DFT results

We ran PBEsol on InAu2AsS4 (P1, triclinic) and found that its volume is 23.8 Å³/atom.
We ran GAM on Al4PAs2Sb (P-42m) and found that its volume is 24.6 Å³/atom.
We ran HSE06 on antiperovskite Sr3PbO and found that its volume is 27.6 Å³/atom. Experiment gives it a volume of 27.32 Å³/atom (diffraction).
When MgP2O6 (P-31m) is calculated with r2SCAN+D3(BJ)-ATM, the volume is 8.6 Å³/atom.
When SrMgSe2 (R-3m, rhombohedral) (+1.5% biaxial strain in the (0001) plane) is calculated with PBEsol, the volume is 25.2 Å³/atom.
When Mn3Co (Pmmm) is calculated with SevenNet-0 (machine-learned potential), the volume is 10.6 Å³/atom.
When MgInAlSe4 (I-4) (+0.5% biaxial strain in the (110) plane) is calculated with PBEsol, the volume is 26.9 Å³/atom.
We ran PBEsol on LiHg2BSe4 (I-4, tetragonal) (+1.5% biaxial strain in the (001) plane) and found that its volume is 22.8 Å³/atom.
When Mg2ZnO3 (P4/nmm) (+1.5% uniaxial strain along [100]) is calculated with AM05, the volume is 9.6 Å³/atom.
When Zr2AgZn (P4/mmm, tetragonal) is calculated with r²SCAN, the volume is 19.1 Å³/atom.
When Ag2HgSiS3Se (Cm, monoclinic) is calculated with PBEsol+D3, the volume is 21.6 Å³/atom.
We ran rev-vdW-DF2 on NbAsS (Immm, orthorhombic) and found that its volume is 17.9 Å³/atom.
When VIrGe (F-43m, cubic) is calculated with r²SCAN, the volume is 16.3 Å³/atom.
We ran HSE12s on Sc3Ir3Co3Al2In (Imm2) and found that its volume is 14.5 Å³/atom.
We ran MACE-MPA-0 (machine-learned potential) on NaPbSb (F-43m) and found that its volume is 34.6 Å³/atom.
When NaCa3Zn2 (P4mm) is calculated with r²SCAN, the volume is 29.6 Å³/atom.